How well do first-principles methods describe C4H6N2O4 (P-1)?

Volume
- expt.: 9.08 Å³/atom (150 K, diffraction)
- calculated, rVV10: 8.801 Å³/atom
- calculated, PET-MAD-S 1.6+D3(BJ) (machine-learned potential): 8.808 Å³/atom
- calculated, r²SCAN+D3(BJ)-ATM: 8.786 Å³/atom
- calculated, r²SCAN+rVV10: 8.56 Å³/atom
- calculated, r²SCAN+D3(BJ): 8.701 Å³/atom